Calculated properties

rhombohedral LaSb₂FeO₆ in #146 (under an applied pressure of 5 GPa) was studied in PBEsol, where its net spin moment equals 0.50 μ_B/atom.
Within LDA, dyscrasite (Ag₃Sb) in #25 (-0.8% strain applied along the [100] axis) is found to have a volume per atom of 18.2 Å³/atom. Measurements on unstrained Ag3Sb (Pmm2) find a volume of 18.93 Å³/atom (diffraction).
In3NPAs in P3m1 (+0.75% uniaxial strain along [0001]) was studied in PBE, where its average DOS within approximately ±0.2 eV of the Fermi level equals 0.130 states/eV per atom, its energy difference ΔE with respect to the unstrained lattice equals 0.359 meV/atom and its uniaxial tensile stress (negative in compression) equals 0.793 GPa.
Within r2SCAN, orthorhombic WHfSi₂O₈ in #44 (-1% biaxial strain parallel to (001)) is found to have an energy difference ΔE with respect to the unstrained lattice of 3.231 meV/atom and a half-trace of the in-plane stress tensor (compression negative) of -4.945 GPa.
orthorhombic ordered Mg₀.₂Zn₀.₈O in #44 (+1.2% strain applied along the [010] axis) was studied in r2SCAN, where its electron effective mass equals 0.23 m0.
Within PBEsol, CuIn5Se8 in P-42m (+2% biaxial strain in the (001) plane) (remark: doubtful: the gap is so narrow that the bands may be crossed or inverted) is found to have a computed minimum direct band gap of 0.116 eV. In experiments on CuIn5Se8 (P-42m), the band gap is 1.32 eV (film).
rhombohedral MnSe in #166 was studied in PBE, where its largest local magnetic moment (spin contribution) equals 4.056 Bohr magnetons.
Within GFN1-xTB (tight binding), orthorhombic SnSi₂Ge₃ in #44 (+0.5% strain applied along the [001] axis) (remark: without LO-TO splitting) is found to have a maximum zone-center phonon frequency (no LO-TO splitting) of 350 1/cm.
monoclinic ordered MoSe₁.₂₅Te₀.₇₅ in #6 (-1.5% equibiaxial strain in (001), other strain components zero) was studied in r2SCAN+D3(BJ)-ATM (remark: doubtful), where its ⟨ε∞⟩ equals 13.80 and its direction-averaged n(0) equals 3.715.
monoclinic Cr₂Ga₂GeO₈ in #12 was studied in PBE+U, where its cell length a equals 13.08 Å, its b equals 2.995 Å, its unit-cell parameter c equals 9.820 Å and its conventional unit cell angle β equals 127.9 degrees.
tetragonal LiCaMg₂ in #123 was studied in PBEsol, where its lowest optical phonon frequency at Γ (imaginary shown as negative) equals 153.5 1/cm.
Within SevenNet-0 (machine-learned potential), Li4CaCdGe2 in R-3m is found to have an enthalpy of formation of -0.36 eV per atom.
cubic diamond (C) (-3% equibiaxial strain in (001), other strain components zero) was studied in PBE+D3, where its hole conductivity effective mass (directional harmonic mean) equals 0.331 m0, its energy difference ΔE with respect to the unstrained lattice equals 40.07 meV/atom and its half-trace of the in-plane stress tensor (compression negative) equals -40.08 GPa. As measured, unstrained C (diamond, Fd-3m) has a hole mass of 1.1 m_e (300 K).
Within SCAN, hexagonal LuCuSn in #186 is found to have an average DOS within approximately ±0.2 eV of the Fermi level of 0.137 states/eV per atom.
Within MACE-MPA-0 (machine-learned potential), Pd2Au3Cu2Si3 in P2/m is found to have a volume per atom of 15.8 Å³/atom.
Within PBE+D3(BJ), a sheet of BiSbTe₃ is found to have a computed minimum direct band gap of 1.025 eV.
Within GW (G0W0 from PBE), rock-salt SrO in Fm-3m is found to have a computed Eg of 5.08 eV. In the lab, it shows a band gap of 5.8 eV.
rhombohedral Sr₃VMnO₈ in #160 (+3% biaxial strain parallel to (0001)) was studied in PBEsol, where its largest local magnetic moment (spin contribution) equals 1.583 Bohr magnetons, its energy difference ΔE with respect to the unstrained lattice equals 8.953 meV/atom and its half-trace of the in-plane stress tensor (compression negative) equals 3.555 GPa.
Within RPBE, trigonal PbSn₂SSe₂ in #164 is found to have a volume per atom of 29.0 Å³/atom.
Within revPBE+D3, orthorhombic In₃PSb₂ in #44 (+1.5% strain applied along the [100] axis) is found to have an energy difference ΔE with respect to the unstrained lattice of 1.354 meV/atom and a uniaxial tensile stress (negative in compression) of 0.888 GPa.
orthorhombic AlB₇N₈ in #44 was studied in GFN1-xTB (tight binding) (remark: doubtful: it relaxed to a cell whose proportions differ from the given one's by over 8%), where its volume per atom equals 10.8 Å³/atom.
Within RPBE, rhombohedral ordered In₀.₂Ga₀.₄Al₀.₄P in #160 is found to have a hole conductivity effective mass (directional harmonic mean) of 0.332 m0.
Within PET-OMat-S (machine-learned potential), tetragonal Sr₂TiRuO₆ in #123 (under an applied pressure of 4 GPa) is found to have a volume per atom of 12.0 Å³/atom.
Within r2SCAN, cubic K₃MoI₆ in #225 (in the K₃MoBr₆ lattice) is found to have a net spin moment of 0.30 μ_B/atom.